Calculated properties

| crystal | space group | case | functional | remark | calculated energy band gap [eV] | experiment |
|---|---|---|---|---|---|---|
| In6Al2P7As | P3m1 | - | hybrid DFT (HSE06) | - | 1.8 | - |
| MgZn3O4 | I-42m | - | DFT (PBE) | - | 1.3 | MgZn3O4 (alloy, P63mc): band gap = 3.83 eV (film, optical absorption) |
| AlInO3 | R3c | biaxially strained by +1.6% in the (0001) plane, cell otherwise fixed | DFT (PBEsol) | - | 2.2 | - |
| Ag5In3Sb4 | Pmm2 | - | WC | - | 0.0 | - |
| Sn3Sb4 | P63/m | P = 4.5 GPa | r²SCAN+rVV10 | - | 0.0 | - |
| h-BN | P63/mmc | - | GW (G₀W₀@PBE) | - | 5.1 | band gap = 5.97 eV (h-BN, approximate) |
| SnPbSeTe | Pmn21 | - | B3LYP | doubtful: the k-points may have missed a band edge, or a crossing of bands | 1.6 | - |
| Li2CoCl4 | Cmmm | -4.5% biaxial strain in the (001) plane | hybrid DFT (HSE06) | - | 4.1 | - |
| LaVO3 | R-3c | +3% shear strain between [11-20] and [1-100] | DFT (PBEsol) | - | 0.0 | unstrained LaVO3 (Pnma): optical gap = 1.1 eV (at an unstated temperature) |
| ZrHfSi2 | P21/m | - | RPBE | - | 0.0 | - |
| NaO | Immm | -1.2% biaxial strain in the (010) plane | r²SCAN+D3(BJ) | - | 2.5 | - |
| W2MoO9 | Cmmm | +2% [010] uniaxial strain | HSE06@PBE | - | 1.8 | - |
| Ti2MnFe | P4/mmm | - | PBE+D2 | - | 0.0 | - |
| MgZnTe2 | P3m1 | +1.6% biaxial strain parallel to (0001) | DFT (PBEsol) | - | 1.1 | - |
| 3R-tungsten(IV) sulfide | R3m | - | HSE06@PBE | - | 1.4 | optical gap = 2.07 eV (3R) |
| MoSSe | P-6m2 | +3% biaxial strain in the (0001) plane, other dimensions held | GFN1-xTB (tight binding) | doubtful: it relaxed to a cell whose proportions differ from the given one's by over 8% | 0.2 | MoSSe (P3m1): optical gap = 1.68 eV (film, 1 layer, photoluminescence) |
| CuIn3As2Se2 | P-4m2 | ε = +3% along [110], all other strain components zero | DFT (PBEsol) | - | 0.0 | - |
| Ta2Mo3Co3 | Amm2 | P = 10 GPa | MS2 | - | 0.0 | - |
| zinc telluride | P6422 | +1.5% biaxial strain parallel to (0001) | DFT (PBEsol) | - | 0.2 | unstrained ZnTe (phase not stated): band gap = 2.25 eV (direct, mainly room-temperature values) |
| Zr2SiGeO8 | Pmmm | - | HSE06@PBE | - | 3.3 | - |
| GaAl5N6 | P31m | +2% biaxial strain in the (11-20) plane | HSE06@PBE | - | 4.7 | - |
| SnPtS3Se | - | atomically thin sheet, +1.5% uniaxial strain along the shortest lattice vector | PBE0@PBE | - | 2.8 | - |
| Al2SbBi | Pm | - | PBE0@PBE | - | 1.8 | - |
| GaBP2 | P-4m2 | constrained to the InBP2 lattice | DFT (LDA) | doubtful: the gap is so narrow that the bands may be crossed or inverted | 0.0 | - |
| RbKTiCl6 | F-43m | +1% uniaxial strain along [001] | hybrid DFT (HSE06) | - | 3.4 | - |
| BaSr2Ti3O9 | Cmmm | biaxially strained by +2% in the (001) plane, cell otherwise fixed | DFT (PBEsol) | - | 1.7 | - |
| sphalerite (zinc monosulfide) | - | +3% biaxial strain parallel to (001) | BLYP | - | 1.5 | unstrained ZnS (β, F-43m): band gap = 3.54 eV (300 K) |
| Ni5Cd4Ga | P4/m | - | DFT (r2SCAN) | - | 0.0 | - |
| CaMgAsI | Pmm2 | - | PBE0 | - | 2.5 | - |
| SrTiNi2Zn | Amm2 | -1% biaxial strain parallel to (001) | DFT (r2SCAN) | - | 0.0 | - |
| fluorite-type scandium(II) hydride | Fm-3m | +1% biaxial strain parallel to (001) | DFT (r2SCAN) | - | 0.0 | - |
| Sn5MgO6 | P4mm | +1.6% biaxial strain parallel to (001) | LAK | - | 0.9 | - |